DFT results

[PET-OMAD-S+D3(BJ) (machine-learned potential)] ordered In₀.₇₅Ga₀.₂₅Se₀.₇₅S₀.₂₅ in P3m1: formation energy = -0.47 eV per atom
[DFT-PBEsol] CuTi in P6̄m2: volume = 13.8 Å³ per atom [observed: CuTi (P4/mmm): volume = 14.08 Å³/atom (diffraction)]
[PW91] CPVW in R3m (remark: doubtful: it includes the strain energy of another functional's geometry): formation energy = -0.34 eV per atom
[GFN1-xTB (tight binding)] GeSn7 in P-43m, +1.6% uniaxial strain along [110], other dimensions held: energy relative to the unstrained cell = 2.466 meV/atom, uniaxial stress, positive in tension = 1.416 GPa
[DFT (LDA)] O₂PbSn in R3m, biaxial ε∥ = +3%, (0001) plane: computed smallest direct gap = 1.360 eV
[DFT-PBE] ordered In₀.₂₅Ga₀.₇₅P in R3m, -2.4% axial strain in the [11̄00] direction: mean transverse strain = 0.560 %
[SevenNet-l3i5 (machine-learned potential)] SnF2 in Fm-3m: energy relative to the P41212 structure = 72.60 meV/atom
[DFT (LDA)] L12 TiZn3 in Pm-3m: density of states within about 0.2 eV of the Fermi level = 0.734 states/eV per atom, mean Fermi velocity = 3.648 10⁵ m/s, shear modulus (Hill average) = 59.84 GPa, Young's modulus (Hill average) = 155.6 GPa, elastic constant C11 = 165.6 GPa, elastic constant C12 = 112.0 GPa
[DFT-PBEsol] rhombohedral KNbO₃, initial space group R3c: computed band gap = 2.17 eV
[DFT-PBEsol] Ni4GeSi3 in P21, at 4 GPa: volume = 11.9 Å³ per atom
[rVV10] ordered ZrS₀.₅Se₀.₇₅Te₀.₇₅ in P3m1: bulk modulus = 35 GPa
[DFT-PBE] ordered InP₀.₂₅As₀.₂₅Sb₀.₅ in Pm: formation energy = -0.16 eV per atom